Compound	Symmetry	Case	Theory	Remark	Result	measured
aluminum gallium arsenide (Al2GaAs3)	#9	-	GFN1-xTB (tight binding)	-	speed of sound (shear waves, polycrystal) 2.576 km s⁻¹; Debye temperature from elastic wave velocities 303.9 K	-
Sn2S3Se	P3m1	As substituting for S (site 3 of 3), 1 in 12	PBE+D3	doubtful: it includes the strain energy of another functional's geometry	substitution energy 1.60 eV	-
ordered Si0.5Ge0.5	#45	-	GFN1-xTB (tight binding)	-	atomic volume 21.3 Å3/atom	-
cobalt boride (CoB)	#62	-	GGA-PBEsol	-	heat of formation -0.47 eV per atom	-
indium gallium nitride (InGa5N6)	#146	substitutional nickel on the gallium site (site 3 of 3), substitution level 1/10	GGA-PBEsol	-	a 5.602 Å; unit-cell edge length c 15.81 Å; ⟨dNN⟩ (dopant site, 4-fold coordination) 1.934 Å; relative change in volume per atom -0.375 %	-
Mg-Al compound MgAl	-	(11-20) film, t_film ≈ 9 Å, surface ∥ parent {110}_cubic	GGA-PBE	-	a 5.137 Å; b-axis lattice constant 5.300 Å; nearest-neighbor distance averaged over all atoms 2.883 Å; thickness t measured between outermost atomic centres 7.678 Å	-
ordered W0.5Mo0.5Se2	#187	substitutional tantalum on the molybdenum site, substitution level 1/4	LDA	-	calculated largest Eg near the Fermi energy 0.660 eV; calculated HOMO-LUMO gap 0.000 eV	W0.5Mo0.5Se2 (monolayer, P63/mmc): optical gap 1.57 eV (monolayer, 300 K, photoluminescence)
ordered Ga0.5Al0.5P0.5As0.5	#160	neutral phosphorus self-interstitial, 28-atom simulation cell, with respect to the elemental phases	LDA	doubtful: it includes the strain energy of another functional's geometry	formation energy E_f 2.71 eV	-
lithium cobalt gallium oxide (LiCo2GaO4)	#12	-	GGA-PBEsol	-	a 11.00 Å; b-axis lattice constant 2.827 Å; unit-cell edge length c 5.057 Å; calculated density 5.699 g/cm^3; nearest-neighbor distance averaged over all atoms 1.931 Å; interaxial angle β in the conventional cell 106.6 degrees	-
Ag-Cu-Al compound AgCuAl2	#160	-	SevenNet-0 (machine-learned potential)	-	elastic modulus C44 38.06 GPa; Poisson's ratio νH in the Hill approximation 0.370; vL (polycrystal) 4.928 km s⁻¹; speed of sound (shear waves, polycrystal) 2.237 km s⁻¹; Debye temperature from elastic wave velocities 302.1 K	-
titanium sulfide (TiS3)	#11	-	PBE+D3(BJ)	-	average interlayer spacing 8.601 Å	-
alpha-KHF2	#140	substitutional calcium on the potassium site, substitution level 1/8	r²SCAN	-	substitution energy 1.18 eV	-
α-TeO2	-	(001) facet, film thickness 7.4 Å	GGA-PBEsol	-	nearest-neighbor distance averaged over all atoms 1.899 Å; distance between the top and bottom atomic planes of the slab 5.758 Å; shortest interatomic distance d_min 1.897 Å	-
BiSbTe3	#10	-	GGA-PBE	doubtful: it includes the strain energy of another functional's geometry	heat of formation -0.16 eV per atom	-
aluminum indium gallium arsenide (AlIn2Ga3As6)	#157	(10-10) facet, film thickness 6.1 Å	HSE06@PBE	-	IP 5.53 eV	-
cadmium sulfide (CdS)	#160	substitutional gold on the cadmium site, biaxial ε∥ = -0.75% on (111), doping level 1/16	MACE-MPA-0 (machine-learned potential)	-	substitution energy 1.78 eV	-
ordered Ge0.5Si0.5O2	#20	substitutional antimony on the germanium site, substitution level 1/4	RPBE	-	total magnetic moment per cell 1 μB; maximum site-projected spin moment 0.198 μB	-
Ge3Si	P63mc	(10-10) surface, 3.4 Å film, hydrogen-capped	GGA-PBE	doubtful: it includes the strain energy of another functional's geometry	E_surf with the bulk solid and H2 molecules as reference states 0.232 J/m^2	-
ordered Cd0.5Hg0.5S0.5Se0.5	#160	(11-20) facet, film thickness 4.2 Å	LDA	-	calculated minimum direct energy gap 1.405 eV	-
Ga2AlPAs2	#156	-	revPBE+SOC	-	direction-averaged hole mass mh (harmonic mean) 0.151 m0	-
cubic antiperovskite Sr3PbO	-	-	GGA-PBEsol	-	a 5.124 Å; calculated density 6.000 g/cm^3; nearest-neighbor distance averaged over all atoms 2.774 Å; mean separation ⟨d⟩ between strontium and its 2 closest neighbors 2.562 Å	a = 5.15 Å (diffraction)
WMo6	C2/m	-	PET-OMAD-S (machine-learned potential)	-	GH 96.27 GPa; VRH Young's modulus 257.6 GPa	-
Cu2AsBr	#156	-	GGA-PBEsol	-	a 3.544 Å; unit-cell edge length c 7.231 Å; calculated density 5.950 g/cm^3; nearest-neighbor distance averaged over all atoms 2.321 Å; shortest interatomic distance d_min 2.244 Å	-
C54 TiGe2	#70	(010) facet, film thickness 8.5 Å	MACE-MPA-0 (machine-learned potential)	-	surface energy γ 1.34 J/m^2	-